crystal; symmetry; case; method; heat of formation [eV/atom]; measured
PdCu7; Fm-3m, no. 225; -; r2SCAN meta-GGA; -0.04; -
Mg3In2Se6; R-3m, no. 166; -; r2SCAN+rVV10; -1.10; -
SnSb3; R-3m; -; r2SCAN meta-GGA; 0.01; -
Ca5Rh; Pnma, no. 62; -; r2SCAN+rVV10; -0.20; -
Ba24W6TcSbO48; Fm-3m, no. 225; -; r2SCAN meta-GGA; -2.74; -
CdIn4P4S; R3m, no. 160; -; r2SCAN+rVV10; -0.43; -
Fe6Ga2B; P4/mmm; -; r2SCAN meta-GGA; -0.02; -
Li5Cu2Ge2; P-3m1, no. 164; -; r2SCAN+rVV10; -0.31; -
Zr20Ru4Sb8H; P1, no. 1; no spin; r2SCAN meta-GGA; -0.67; -
pyrochlore Lu2Ru2O7; -; -; r2SCAN+U; -2.43; -
Cd2SeS; P3m1, no. 156; -; HSE06 hybrid DFT; -0.76; -
Ba3Ge2N2; P21/m, no. 11; -; r2SCAN meta-GGA; -0.76; -
Mg2CdO3; P-3m1; -; r2SCAN+rVV10; -2.42; -
LaGaSe2; Cmcm, no. 63; -; r2SCAN meta-GGA; -1.58; -
Y16Hf15AsO56; R-3m, no. 166; -; r2SCAN meta-GGA; -3.74; -
BaHgO2; R-3m, no. 166; -; HSE06+D3; -1.70; -
RuRh2; Amm2; -; r2SCAN meta-GGA; 0.02; -
LuCuSn; P63mc, no. 186; -; r2SCAN meta-GGA; -0.60; -
LaNi2Cu3; P6/mmm, no. 191; -; r2SCAN meta-GGA; -0.20; formation enthalpy = -107.5 kJ/mol (298 K)
CaIn2; P63/mmc, no. 194; -; r2SCAN+rVV10; -0.60; -
Ag2In2GeSe6; Cc, no. 9; -; HSE06 hybrid DFT; -0.48; -
Zr3Pd15Si2; P4/mmm, no. 123; -; r2SCAN meta-GGA; -0.68; -
K16Na16PbO3(TeO3)15; P3, no. 143; no spin; r2SCAN meta-GGA; -1.56; -
SrSc4Si5O17; P21/m, no. 11; -; r2SCAN meta-GGA; -3.41; -
Ba2ZnAs2; Ibam; -; DFT (PBEsol); -0.97; -
Sr24Hf5SiO36; P-3, no. 147; -; r2SCAN meta-GGA; -3.17; -
Y5Au2Si2; Cmce, no. 64; -; r2SCAN meta-GGA; -0.84; -
Sr2GaSi; Amm2, no. 38; -; r2SCAN+rVV10; -0.55; -
Sc2BiSe; P63/mmc; -; r2SCAN+rVV10; -1.28; -
coesite (SiO2); -; -; r2SCAN meta-GGA; -3.01; formation enthalpy = -216.4 kcal/mol (coesite)
La4Sb3; I-43d; -; r2SCAN meta-GGA; -1.33; formation enthalpy = -832.1 kJ/mol (300 K, direct-reaction isoperibol calorimetry)
Y3InN2; P63/mmc, no. 194; -; r2SCAN meta-GGA; -1.47; -